Computed values

[WC] AuAlSn2 (No. 164): density of states within about 0.2 eV of the Fermi level = 0.397 states/eV per atom, mean Fermi velocity = 7.327 10⁵ m/s
[GGA-PBEsol] MgCd2ZnTe4 (No. 6): hole mass (harmonic mean over directions) = 0.211 m_e, shear modulus (Hill average) = 15.18 GPa, Young's modulus (Hill average) = 40.62 GPa, Poisson's ratio (Hill average) = 0.338, longitudinal speed of sound in a polycrystal = 3.426 km/s
[GGA-PBEsol] AlF3 (No. 221), (001) biaxial strain, ε = +2%: calculated smallest direct gap = 8.086 eV [experimental value: unstrained AlF3 (R-3c): band gap 11.0 eV (approximate value)]
[DFT-LDA] L12 Cu3Au (No. 221): density of states within about 0.2 eV of the Fermi level = 0.247 states/eV per atom
[r²SCAN] HfZrO4 (No. 166), 4.5 GPa: mean electron effective mass = 0.93 electron masses
[GGA-PBE] Y2Sc2InN5 (I4/mmm), -1.6% biaxial strain in the (001) plane: calculated band gap = 0.21 eV
[PET-MAD-S 1.6 (machine-learned potential)] Hg2AsBr (P3m1): elastic constant C44 = 3.75 GPa, Poisson's ratio (Hill average) = 0.391, longitudinal speed of sound in a polycrystal = 2.408 km/s, transverse speed of sound in a polycrystal = 1.017 km/s, elastic Debye temperature = 107.9 K
[MACE-MPA-0 (machine-learned potential)] CrMnO4 (No. 11), -0.8% uniaxial strain parallel to [001]: volume = 10.6 Å³ per atom [experimental value: unstrained CrMnO4 (Cmcm): volume 12.84 Å³/atom (298 K, diffraction)]
[DFT-LDA] CaAu2Si2 (No. 139), 6 GPa: density of states within about 0.2 eV of the Fermi level = 0.258 states/eV per atom
[GGA-PBEsol] MgBr2, nanosheet (remark: without LO-TO splitting): highest zone-center phonon frequency = 337 cm⁻¹
[GGA-PBE] NaSnP (P63mc), +3% biaxial strain in the (10-10) plane: lowest optical phonon at the zone centre (negative if imaginary) = 23.29 cm⁻¹
[GGA-PBE] Cd6GaBi (No. 166): lattice constant a = 4.821 Å, lattice constant c = 29.38 Å, density = 8.030 g/cm³, mean distance to the nearest neighbour = 3.009 Å
[rVV10] AlBAs2 (No. 164): lattice constant a = 3.482 Å, lattice constant c = 14.41 Å, density = 4.117 g/cm³, mean distance to the nearest neighbour = 2.209 Å
[GGA-PBE] AgBiO2 (R-3m), +0.5% biaxial strain in the (0001) plane: lattice constant a = 3.716 Å, lattice constant c = 19.13 Å, density = 7.595 g/cm³, mean distance to the nearest neighbour = 2.158 Å, shortest distance from Bi to its first shell of neighbours = 2.419 Å, longest distance from Bi to its first shell of neighbours = 2.419 Å
[DFT-LDA] MoSn2S6 (No. 148): volume = 20.3 Å³ per atom
[SevenNet-0 (machine-learned potential)] MnFeNi (No. 156): bulk modulus = 292 GPa